Simulation summary

Task: estimate the DFT-r2SCAN result for Cs₂ZnCl₃F₂ [Amm2].
Answer: a-axis lattice constant 4.296 Å, b 9.436 Å, unit-cell parameter c 10.76 Å, D_calc 3.620 g/cm³, average distance from each atom to its closest neighbor 2.397 Å and d_min(Zn–first shell) 1.934 Å

Task: estimate the SevenNet-l3i5 (machine-learned potential) result for Y₂Ni₂Ga₃ [C2/m].
Answer: ΔEf -0.61 eV/atom

Task: estimate the MACE-MPA-0 (machine-learned potential) result for YZnSn [P6₃/mmc] (biaxial ε∥ = +0.5%, (0001) plane).
Answer: energy difference ΔE with respect to the unstrained lattice 0.299 meV per atom and average in-plane normal stress (+ tensile, − compressive) 0.414 GPa

Q: What does PBEsol+DMFT give for Ba3MgFe2O9 [P-3m1]?
A: The largest persistent d-electron local moment in the paramagnet is 2.890 Bohr magnetons and the max. d-shell μ_inst is 3.156 Bohr magnetons.

Task: estimate the DFT-PBEsol result for AgAlSiTe₄ [I4̄] (uniaxially strained by +0.8% along [001]).
Answer: V/N 29.6 A^3/atom

Task: estimate the rev-vdW-DF2 result for GeSi₄C [P3m1].
Answer: V/N 17.1 A^3/atom

Q: What does DFT-r2SCAN give for Ag2AuIn [P4/mmm]?
A: The ΔEf is -0.11 eV/atom.

Q: What does evGW@r2SCAN give for Ga₂Te₅ [Cmc2₁] (uniaxially strained by -0.8% along [100])?
A: The calculated Eg^dir is 1.636 eV.
Experimentally, Ga2Te5 (I4/m) has a smallest direct gap of 1.36 eV (film, optical absorption corrected for scattering).

Task: estimate the DFT (LDA) result for Pb₂AlTaO₆ [P4/mmm] (ordered, space group P4/mmm, 33% unlike pairs).
Answer: V/N 11.8 A^3/atom

Task: estimate the r2SCAN+SOC result for Hf₂VW₃ [P4/mmm] (with the lattice vectors of Ta₂VW₃).
Answer: near-Fermi-level density of states (DOS, window half-width ≈ 0.2 eV) 1.231 states/eV per atom

Task: estimate the TM result for LiNbN₂ [R3̄m].
Answer: V/N 12.4 A^3/atom

Q: What does vdW-DF2 give for W₂S₃Se [P3m1]?
A: The calculated band gap Eg is 0.67 eV.

Task: estimate the r2SCAN+D3(BJ) result for GaAl3P2Sb2 [Amm2].
Answer: lowest zone-centre optic mode frequency (negative when imaginary) 52.47 cm⁻¹

Task: estimate the MACE-MPA-0 (machine-learned potential) result for NiCo₂Sn₂ [Pmma].
Answer: lowest zone-centre optic mode frequency (negative when imaginary) 71.02 cm⁻¹

Task: estimate the DFT-r2SCAN result for scheelite-type SrMoO4 [I41/a] (at 16 GPa) (remark: doubtful: two programs disagree under PBEsol).
Answer: directionally averaged hole effective mass (harmonic mean) 2.256 m₀

Task: estimate the DFT-PBEsol result for TaZnAl₂ [P4/mmm].
Answer: ΔEf -0.17 eV/atom

Task: estimate the LDA (VWN) result for Cu3Ge [I4/mmm].
Answer: near-Fermi-level density of states (DOS, window half-width ≈ 0.2 eV) 0.270 states/eV per atom and Fermi-surface average of vF 8.303 10⁵ m/s

Task: estimate the DFT-PBEsol result for ZrRuOsAl [F-43m].
Answer: V/N 15.2 A^3/atom

Q: What does DFT-PBEsol give for PtRh₃Al₄ [Im3̄m]?
A: The V/N is 13.4 A^3/atom.

Task: estimate the DFT-r2SCAN result for LaMnAl [Imma] (remark: doubtful: it includes the strain energy of another functional's geometry).
Answer: ΔEf -0.28 eV/atom

Task: estimate the DFT-r2SCAN result for ZnCdHg4S2Se4 [Cm] (+1.5% biaxial strain in the (100) plane).
Answer: energy difference ΔE with respect to the unstrained lattice 2.794 meV per atom and average in-plane normal stress (+ tensile, − compressive) 1.144 GPa

Q: What does DFT-r2SCAN give for C7H5N [Pc]?
A: The calculated band gap Eg is 3.71 eV.

Q: What does DD-r2SCANH give for Ge3Si3N8 [R3]?
A: The calculated band gap Eg is 5.21 eV.

Task: estimate the DFT-PBEsol result for BaSnBi2 [Cmcm].
Answer: ΔEf -0.48 eV/atom